Calculated properties

K3GaP2 in C2/c was studied in LMBJ, where its mean electron effective mass equals 0.54 electron masses.
Within r²SCAN, strontium pyroniobate (Sr2Nb2O7) in Cmc2_1 (uniaxially strained by -0.8% along [001]) is found to have a mean electron effective mass of 1.03 electron masses.
Ca6HfS8 in Fm-3m was studied in HSE, where its mean electron effective mass equals 0.54 electron masses.
When InP (P63mc) is measured, the electron mass is 0.078 m_e (nanostructure, along c, magneto-photoluminescence up to 29 T). wurtzite InP in P63mc (+2.25% shear strain between [0001] and [1-100]) was studied in r²SCAN+D3(BJ), where its mean electron effective mass equals 0.08 electron masses.
Within GGA-PBEsol, Ca4Sn2S3O5 in Pm (+1% biaxial strain in the (001) plane, other dimensions held) is found to have a mean electron effective mass of 0.31 electron masses.
Within r²SCAN+D3(BJ), C4Cl6 in C2/m is found to have a mean electron effective mass of 1.73 electron masses.
Within GGA-PBEsol, Ba3MoO6 in C2/m (+2.25% shear strain between [100] and [010]) is found to have a mean electron effective mass of 0.80 electron masses.
In the lab, unstrained BaTiO3 (P4mm) shows an electron mass of 6.5 m_e. Within GGA-PBEsol, BaTiO3 in Amm2 (+3.6% shear strain between [001] and [010]) is found to have a mean electron effective mass of 0.60 electron masses.
C5H5Cl3Ti in P2_1/m was studied in HSE06+D3(BJ) (remark: doubtful), where its mean electron effective mass equals 3.74 electron masses.
carbon disulfide (CS2) in Cmce was studied in mTASK (remark: doubtful), where its mean electron effective mass equals 2.41 electron masses.
Within rev-vdW-DF2, Mo3SSe5 in Cm ((001) biaxial strain, ε_∥ = +1.5%, ε_⊥ = 0) (remark: doubtful) is found to have a mean electron effective mass of 0.65 electron masses.
Experiment gives unstrained WO3 (P21/c) an electron mass of 0.9 m_e (298 K, approximate value). Within GLLB-SC, WO3 in P4/nmm (+6.75% shear strain between [100] and [001]) (remark: doubtful) is found to have a mean electron effective mass of 0.37 electron masses.
Within optB88-vdW, NiPtO4 in P-3m1 (uniaxially strained by -3% along [0001]) (remark: doubtful: the gap is so narrow that the bands may be inverted) is found to have a mean electron effective mass of 1.19 electron masses.
C16H10ZnN4S4 in C2 ((010) biaxial strain, ε_∥ = +2%, ε_⊥ = 0) was studied in DFT-LDA (remark: doubtful), where its mean electron effective mass equals 2.83 electron masses.
Within DFT-LDA, Cs2H2Te in C2/c is found to have a mean electron effective mass of 0.57 electron masses.
Within DFT-LDA, LiLaNiSi in F-43m is found to have a mean electron effective mass of 0.65 electron masses.
Within GGA-PBEsol, ordered Ba1.5Sr0.5PbO4 in Amm2 is found to have a mean electron effective mass of 0.42 electron masses.
Cs2BaPb2Te4 in C2/m (+2.4% shear, axes [001] and [010]) was studied in GGA-PBEsol, where its mean electron effective mass equals 0.25 electron masses.
Within HSE, Cd4AtI7 in Cm (remark: doubtful) is found to have a mean electron effective mass of 0.43 electron masses.
Na2TlInCl4 in Imma (in the unit cell of Na2TlInBr4) was studied in GGA-PBEsol, where its mean electron effective mass equals 0.63 electron masses.
YSc2AlN4 in Pmmm was studied in r²SCAN, where its mean electron effective mass equals 0.30 electron masses.
ordered Na0.5Li0.5VS2 in P-3m1 was studied in rVV10, where its mean electron effective mass equals 1.03 electron masses.
Within r²SCAN, Hg2Mg5S4Se3 in R3m is found to have a mean electron effective mass of 0.19 electron masses.
Within GGA-PBEsol, PbCd2SeTe2 in P3m1 (external pressure of 2 GPa) (remark: doubtful) is found to have a mean electron effective mass of 0.60 electron masses.
Within mBEEF, theta-Al2O3 in C2/m (+2.25% shear strain between [100] and [010]) (remark: doubtful: the differences between the cells may be largely numerical noise or rounding) is found to have a mean electron effective mass of 0.40 electron masses.
magnesium metavanadate (MgV2O6) in P-31m was studied in HSE (remark: doubtful), where its mean electron effective mass equals 3.70 electron masses.
Within rVV10, dry ice (carbon dioxide) (external pressure of 8 GPa) is found to have a mean electron effective mass of 1.06 electron masses.
La3CuPbS7 in P63 was studied in r²SCAN, where its mean electron effective mass equals 0.70 electron masses.
AgCa2GaTe4 in I-42m was studied in N12, where its mean electron effective mass equals 0.20 electron masses.
Within r²SCAN, BaSe2S in P-42_1m is found to have a mean electron effective mass of 0.50 electron masses.
Within r²SCAN, a sheet of Hg6TeS3Se2 (+2.4% biaxial strain in its plane) is found to have a mean electron effective mass of 0.23 electron masses.
Within rVV10, C14H4S12 in P-1 is found to have a mean electron effective mass of 2.46 electron masses.